ordered Ga0.5Al0.5N (Cm, No. 8) by LDA => average volume per atom 10.7 Å³ per atom
NbTaLiNaO6 (R3, No. 146), uniaxially strained by -0.5% along [1-100] by PET-MAD-S 1.6 (machine-learned potential) => average volume per atom 11.3 Å³ per atom
HfTaV4N6 (P3m1) by SevenNet-0 (machine-learned potential) (remark: doubtful: it relaxed to a cell whose proportions differ from the given one's by over 8%) => average volume per atom 9.4 Å³ per atom
MoW2NbSi8 (Cmmm, No. 65), (100) plane strained biaxially by +1.5% by GGA-PBEsol => average volume per atom 13.9 Å³ per atom
Cd2Zn3S3Se2 (R3m) by Stillinger-Weber (force field) => average volume per atom 22.7 Å³ per atom
ordered Hf0.5Zr0.5O2 (I4_1/a, No. 88), uniaxially strained by +2.4% along [001] by GGA-PBEsol => average volume per atom 11.2 Å³ per atom
CaMgO2 (P3m1, No. 156) by MACE-MPA-0 (machine-learned potential) => average volume per atom 15.2 Å³ per atom
V5C2N3 (R-3m, No. 166), at 8 GPa by r²SCAN => average volume per atom 8.6 Å³ per atom
Heusler SnFeCo2 (Fm-3m, No. 225) by PET-OMat-S (machine-learned potential) => average volume per atom 13.4 Å³ per atom
Sn3Ge (C2/m) by SevenNet-0 (machine-learned potential) (remark: doubtful: it relaxed to a cell whose proportions differ from the given one's by over 8%) => average volume per atom 26.6 Å³ per atom
ordered GaP0.25As0.75 (Pmm2, No. 25) by MACE-MPA-0+D3(BJ) (machine-learned potential) => average volume per atom 22.2 Å³ per atom
ordered In0.375Al0.625N (P3m1, No. 156) by PET-MAD-S 1.6 (machine-learned potential) => average volume per atom 12.3 Å³ per atom
BiAsN2F2 (C2/c, No. 15) by PBE+D3(BJ) => average volume per atom 15.4 Å³ per atom
Ge2Si5C5 (Cm, No. 8), at 4.5 GPa by GGA-PBE => average volume per atom 12.6 Å³ per atom
NbSi5C6 (P3m1, No. 156) by GGA-PBE => average volume per atom 11.1 Å³ per atom
ordered Mg0.5Zn0.5O (P3m1, No. 156), P3m1-type order, 33% pairs of dissimilar atoms by GGA-PBEsol => average volume per atom 11.8 Å³ per atom
cubic ZnS by SCAN => average volume per atom 19.4 Å³ per atom [measured: volume = 19.78 Å³/atom (diffraction)]
ZnTeO4 (Pnma, No. 62) by MACE-MPA-0 (machine-learned potential) => average volume per atom 14.3 Å³ per atom
SnCdSb2 (P3m1, No. 156), at 3 GPa by PET-OMat-S (machine-learned potential) => average volume per atom 33.9 Å³ per atom
ScBN2 (C2/m, No. 12), (001) plane strained biaxially by +2.4% by GGA-PBE => average volume per atom 9.6 Å³ per atom
VTi3Si8 (Amm2, No. 38), (001) plane strained biaxially by -0.8% by LDA => average volume per atom 13.2 Å³ per atom
ordered Zr0.5Ti0.5Se2 (P2/m, No. 10), (100) plane strained biaxially by -0.75% by PBE+D3(BJ) => average volume per atom 22.1 Å³ per atom [measured: unstrained Zr0.5Ti0.5Se2 (P2/m): volume = 23.13 Å³/atom (diffraction)]
Sn3TiS4Se4 (C2/m, No. 12), uniaxially strained by -2.4% along [001] by r²SCAN => average volume per atom 24.4 Å³ per atom
wurtzite AlSb (P6_3mc, No. 186) by GGA-PBEsol => average volume per atom 29.1 Å³ per atom [measured: AlSb (F-43m): volume = 28.86 Å³/atom (diffraction)]
CoFeF2Cl2 (Cmmm, No. 65) by GGA-PBEsol => average volume per atom 14.8 Å³ per atom
AlMnAgF6 (P4_2nm, No. 102) by PBE+U => average volume per atom 13.4 Å³ per atom
SnGe2O6 (C2/c, No. 15) by rigid-ion Morse (force field) => average volume per atom 13.7 Å³ per atom
V2Ti2Ta3C7 (R-3m, No. 166) by PET-MAD-S 1.6 (machine-learned potential) => average volume per atom 10.2 Å³ per atom
SnIn4Ag3 (Pm, No. 6) by MACE-MPA-0 (machine-learned potential) => average volume per atom 23.6 Å³ per atom
SnTiPb2O6 (Pmm2, No. 25), (001) plane strained biaxially by -1.5% by GGA-PBEsol => average volume per atom 13.1 Å³ per atom
GeSb2Te4 (R-3m, No. 166) by MACE-MPA-0 (machine-learned potential) => average volume per atom 30.4 Å³ per atom
ordered Hf0.875Zr0.125C (C2/m, No. 12), at 10 GPa by LDA => average volume per atom 11.6 Å³ per atom